Computed values

## monoclinic Pd3PtSiGe3 (space group Pm, no. 6), -2% biaxial strain in the (001) plane
DFT-PBE results
density of states within about 0.2 eV of the Fermi level: 0.280 states/eV per atom
energy relative to the unstrained cell: 7.871 meV/atom
mean in-plane stress, positive in tension: -3.932 GPa

## zinc-blende magnesium sulphide
DFT-PBE results
shear modulus (Hill average): 19.79 GPa
Young's modulus (Hill average): 53.07 GPa
elastic constant C11: 69.94 GPa
elastic constant C12: 48.33 GPa
elastic constant C44: 29.66 GPa

## SnGe5 (space group Imm2)
GFN1-xTB (tight binding) results
volume: 25.4 Å³ per atom

## tetragonal CuPtTa2 (space group P4/mmm, no. 123)
DFT-PBE results
remark: doubtful
mean Fermi velocity: 3.665 10⁵ m/s

## ScGe2SbTe5 (space group P3m1)
DFT-r2SCAN results
hole mass (harmonic mean over directions): 0.116 m_e

## zinc-blende ZnS, +2.4% biaxial strain in the (001) plane, other dimensions held
PBEsol0 results
calculated band gap: 3.48 eV
expt.: unstrained ZnS (sphalerite, F-43m): band gap 3.6 eV

## tetragonal RbFeF4 (rubidium tetrafluoroferrate(III)) (space group P4/mmm, no. 123), +3% biaxial strain in the (001) plane, other dimensions held
DFT-r2SCAN results
calculated band gap: 2.37 eV

## tetragonal Ni2MgF8 (space group I422, no. 97)
PBE+U results
volume: 11.6 Å³ per atom

## tetragonal AlYN2 (space group P4/mmm, no. 123)
DFT-PBEsol results
hole mass (harmonic mean over directions): 0.222 m_e
shear modulus (Hill average): 140.0 GPa
Young's modulus (Hill average): 335.8 GPa
elastic constant C11: 376.9 GPa
elastic constant C12: 76.32 GPa

## tetragonal BaSrTi2O6 (BST50) (space group P4/mmm, no. 123), +1.5% biaxial strain in the (100) plane
DFT-PBEsol results
mean electron effective mass: 0.58 electron masses

## orthorhombic WZrSi (space group Ima2, no. 46)
MS2 results
remark: doubtful: it includes the strain energy of another functional's geometry
formation energy: -0.33 eV per atom

## GeTe (germanium monotelluride), ultrathin sheet, +1% biaxial strain in its plane
HSE06@PBE results
electron affinity: 3.26 eV

## trigonal ordered Na1.5Li1.5As (space group P3m1, no. 156)
revPBE results
calculated band gap: 0.73 eV

## trigonal GaCu2ScO4 (space group P-3m1, no. 164)
MACE-MPA-0 (machine-learned potential) results
elastic constant C44: 25.56 GPa
Poisson's ratio (Hill average): 0.344
longitudinal speed of sound in a polycrystal: 6.120 km/s
transverse speed of sound in a polycrystal: 2.984 km/s
elastic Debye temperature: 431.0 K

## rock-salt zirconium mononitride, +3% biaxial strain in the (001) plane
PET-MAD-S 1.6 (machine-learned potential) results
volume: 12.8 Å³ per atom
expt.: unstrained ZrN (Fm-3m): volume 11.99 Å³/atom (diffraction)

## tetragonal ordered Mg0.5Zn0.5O (space group I-42d, no. 122), +1% biaxial strain in the (100) plane
DFT-PBEsol results
static dielectric constant: 7.5